HSE06 gives CaTa2(BO3)4 (P-1, No. 2) a calculated band-gap energy (incl. SOC) of 5.62 eV.

HSE06, changed by as much as spin-orbit coupling changes PBE's gives cubic antiperovskite Mg3SbN (gap: HSE06, wavelength: 589, thickness: 500) a calculated band-gap energy (incl. SOC) of 1.27 eV. When Mg3SbN (Pm-3m) is measured, the smallest direct gap is 1.3 eV (film, 295 K, optical absorption onset).

r2SCAN's bands with HSE06's correction to the gap (with spin-orbit coupling) predicts that SiBrCl (P21/m) (temperature: 300, carriers: holes, doping: 19) has a calculated band-gap energy (incl. SOC) of 2.65 eV.